| Compound | Space group | System | Theory | Mean atomic volume [Å³ per atom] | experiment |
|---|---|---|---|---|---|
| Sr2MnFeO6 | Fm-3m | - | SevenNet-l3i5 (machine-learned potential) | 12.0 | - |
| TaAl | P4/mmm | - | SevenNet-0 (machine-learned potential) | 16.7 | - |
| BiSbSTe2 | Pm | +2.25% biaxial strain in the (001) plane | GGA-PBEsol | 31.0 | - |
| CdSn5O6 | Cm | ε_[100] = +1.5%, uniaxial | r2SCAN+rVV10 | 17.0 | - |
| CsCl-type MnRh | - | -2% (001) biaxial strain | MACE-MPA-0 (machine-learned potential) | 14.0 | unstrained MnRh (Pm-3m): volume 14.20 Å³/atom (diffraction) |
| WMoS2Se2 | R3m | pressure: 1 GPa | CHGNet 0.3.0+D3(BJ) (machine-learned potential) | 18.3 | - |
| PbMg3S4 | R3m | pressure: 1.5 GPa | GGA-PBEsol | 24.3 | - |
| PtNiAl2 | P2_1 | -0.8% (010) biaxial strain | MACE-MPA-0 (machine-learned potential) | 13.5 | - |